First-principles data

| Formula | Symmetry | System | measured | Theory | Remark | Result |
|---|---|---|---|---|---|---|
| Ti5ZrN6 | P-3m1 | - | - | PET-OMat-S (machine-learned potential) | without LO-TO splitting | top optical phonon 572 cm-1 |
| TiO2-II | - | +0.5% equibiaxial strain in (010) | - | PET-MAD-S 1.6+D3(BJ) (machine-learned potential) | - | energy relative to the unstrained cell 0.592 meV/atom; mean in-plane stress, positive in tension 1.855 GPa |
| TaLi2AsO6 | No. 148 | - | - | DFT (PBEsol) | - | energy of formation -2.17 eV/atom |
| Si2GeO6 | C2 | - | - | vdW-DF-C09 | - | mean electron mass 0.59 m_e |
| ω-Ta | - | - | - | rev-vdW-DF2 | - | density of states within about 0.2 eV of the Fermi level 1.049 states/eV per atom; mean Fermi velocity 4.624 10⁵ m/s |
| Ta3NbRu4 | Pmmm | - | - | MACE-MPA-0 (machine-learned potential) | - | volume 16.2 Å³/atom |
| Co3Ti3GeSi2 | No. 174 | under uniaxial strain of +2.4% in the [1-100] direction, other dimensions fixed | - | DFT-LDA | - | theoretical band gap 0.00 eV |
| tetragonal TiBaO3 | - | 2 GPa | - | DFT (PBEsol) | - | change in volume -1.437 % |
| Co3Mg2LiO8 | No. 160 | - | - | DFT (PBEsol) | doubtful | density of states within about 0.4 eV of the Fermi level 0.446 states/eV per atom; spin polarisation near the Fermi level -77.50 % |
| InScS2Se | No. 10 | - | - | DFT (PBEsol) | - | energy of formation -0.99 eV/atom |
| ZrHfGe2O8 | No. 21 | - | - | r2SCAN meta-GGA | - | mean electron mass 0.55 m_e |
| LiBeAs | P4/nmm | - | volume 14.57 Å³/atom (diffraction) | SevenNet-0 (machine-learned potential) | - | volume 14.5 Å³/atom |